Simulation summary

Task: estimate the DFT-PBEsol result for the (110) surface of MoRu (space group Pm-3m) (11.0 Å film) (remark: doubtful: the cells may differ in a second way, such as a distortion that only some of them made, so their differences needn't come from the stated change).
Answer: density of states within about 0.2 eV of the Fermi level 1.032 states/eV per atom

Q: What does DFT-PBEsol give for thallium arsenic selenide (space group R3m, #160)?
A: The formation energy is -0.25 eV/atom.

Task: estimate the r2SCAN+rVV10 result for Hf on the Ta site (site 3 of 3) in Ta3VO10 (space group Amm2, #38) (1 out of 9).
Answer: net spin moment of the cell 1 μB and largest spin moment on one atom 0.235 μB

Task: estimate the DFT-PBE result for the MoGeSi(100) surface (space group Pmn21, #31) (5.1 Å thin film).
Answer: work function 4.57 eV

Task: estimate the DFT-PBEsol result for the C38-type manganese aluminum germanide(100) surface (3.8 Å thin film).
Answer: work function 4.54 eV

Task: estimate the DFT-PBEsol result for Ge substituting for Sb (site 1 of 2) in a sheet of ScBiSb2Te6 (1 in 4) (remark: doubtful).
Answer: work function 4.93 eV

As measured, C (Fd-3m) has a volume of 5.67 Å³/atom (diffraction).
Q: What does rVV10 give for carbon (space group R-3m, #166)?
A: The volume is 9.0 Å³/atom.

Q: What does DFT (LDA) give for the TiTaNbC3(11-20) surface (space group P3m1, #156) (7.7 Å thin film)?
A: The work function is 4.16 eV.

Task: estimate the HSE06@PBE result for K6SO5 (space group P31m, #157).
Answer: calculated band gap 3.34 eV

Task: estimate the DFT-PBE result for the zinc silicon nitride(11-20) surface (space group P3m1, #156) (6.1 Å thin film).
Answer: surface energy 0.95 J/m2

Q: What does optB86b-vdW give for the B19 WIr(001) surface (space group Pmma, #51) (14.6 Å thin film)?
A: The work function is 5.31 eV.

Q: What does DFT-r2SCAN give for β-Sn-type indium(III) antimonide (-0.8% biaxial strain in the (001) plane)?
A: The density of states within about 0.4 eV of the Fermi level is 0.382 states/eV per atom.

Task: estimate the DFT-PBE result for a neutral Cu vacancy (site 1 of 2) in TiRhCu2Al8 (space group P422) (24-atom cell, from the pure elements) (remark: doubtful: it includes the strain energy of another functional's geometry).
Answer: formation energy 1.32 eV

Task: estimate the r2SCAN+D3(BJ)-ATM result for a neutral O vacancy (site 3 of 4) in Ga2Al2SnO8 (space group C2/m, #12) (39-site supercell, all Δμ = 0 relative to the elemental phases).
Answer: formation energy 6.39 eV

Q: What does MACE-MPA-0 (machine-learned potential) give for a neutral Rh vacancy in Ru2RhNiAl4 (space group Pmm2) (32-atom cell, from the pure elements)?
A: The formation energy is 2.30 eV.

Q: What does DFT-HSE06 give for Ca3AsSb (space group Pmm2, #25) (-1% biaxial strain in the (001) plane, indexed on the ordered cell)?
A: The calculated widest gap near the Fermi level is 1.328 eV and the calculated gap between filled and empty levels is 1.328 eV.

Task: estimate the DFT-PBE result for the (100) surface of WMo3N2 (space group Imm2) (8.4 Å film) (remark: doubtful).
Answer: density of states within about 0.2 eV of the Fermi level 0.609 states/eV per atom

Measurements on BN (cubic, F-43m) find an electron affinity of -0.3 eV.
Task: estimate the rev-vdW-DF2 result for a sheet of BN (space group P-6m2) (3 layers).
Answer: electron affinity 1.57 eV

Task: estimate the DFT-PBEsol result for the Hg2ZnSeTe2(100) surface (space group Imm2, #44) (8.8 Å thin film).
Answer: surface energy 0.20 J/m2

Task: estimate the DFT-PBEsol result for the MnCoPtNi(110) surface (space group Pmm2, #25) (4.3 Å thin film) (remark: doubtful).
Answer: spin polarisation near the Fermi level -53.31 %

Task: estimate the DFT-r2SCAN result for a nanosheet of ordered WS0.5Se1.5 (space group Pmc21, #26) (1L nanosheet) (remark: doubtful).
Answer: ionization potential 5.61 eV

Q: What does DFT-PBEsol give for ilmenite cadmium metastannate?
A: The volume is 13.1 Å³/atom.

Q: What does rev-vdW-DF2 give for PbGe3STe2Se (space group Pm) (remark: doubtful)?
A: The β of the conventional cell is 90.76 °.

Task: estimate the DFT-r2SCAN result for HgInGaSe4 (space group C2).
Answer: hole mass (harmonic mean over directions) 0.293 m_e and energy of mixing from HgIn2Se4 and HgGa2Se4 in the I-4 structure -2.001 meV/atom

Task: estimate the DFT-PBEsol result for a neutral Be-on-Si antisite in Be2YNbSi2 (space group P-3m1, #164) (24-site supercell, all Δμ = 0 relative to the elemental phases) (remark: doubtful: it includes the strain energy of another functional's geometry).
Answer: formation energy 1.19 eV

Q: What does DFT-r2SCAN give for a neutral C vacancy (site 2 of 3) in Hf2Ti4C3N3 (space group C2, #5) (36-site supercell, all Δμ = 0 relative to the elemental phases)?
A: The formation energy is 1.22 eV.

Measurements on Mg0.5Zn0.5O (alloy, P63mc) find a band gap of 4.5 eV (film).
Task: estimate the DFT-HSE06 result for the ordered Mg0.5Zn0.5O(11-20) surface (space group P3m1, #156) (6.6 Å thin film).
Answer: calculated smallest direct gap 3.818 eV

Q: What does DFT-PBEsol give for S substituting for P (next to 1 Ge, 2 Mg and 1 Zn) in Mg2ZnSi2GeP6 (space group Cm) (5.56% S)?
A: The lattice constant a is 6.649 Å, the lattice constant b is 11.63 Å, the lattice constant c is 6.436 Å, the mean distance from the doped site to its 4 nearest neighbours is 2.372 Å and the change in volume per atom is -0.097 %.

Task: estimate the DFT-r2SCAN result for C on the N site (site 2 of 2) in beta-germanium(IV) nitride (space group P63/m, #176) (1 out of 16) (remark: doubtful).
Answer: calculated widest gap near the Fermi level 1.277 eV

Q: What does DFT-PBEsol give for Cl on the O site (next to 1 Pt and 2 Ru) in RuPtO4 (space group Cmmm, #65) (1 out of 16)?
A: The lattice constant a is 6.342 Å, the lattice constant b is 6.544 Å, the lattice constant c is 3.187 Å, the mean distance from the doped site to its 3 nearest neighbours is 2.199 Å and the change in volume per atom is 4.173 %.

Q: What does DFT-PBEsol give for LiMg6MnO8 (space group P4/mmm, #123)?
A: The density of states within about 0.4 eV of the Fermi level is 0.045 states/eV per atom, the spin polarisation near the Fermi level is 42.12 % and the largest spin moment on one atom is 3.143 μB.

Q: What does PBE+D3 give for the diamond-cubic germanium(111) surface (hydrogen-terminated film, 19.7 Å thick) (remark: doubtful: it includes the strain energy of another functional's geometry)?
A: The surface energy relative to the bulk and H2 molecules is 0.400 J/m².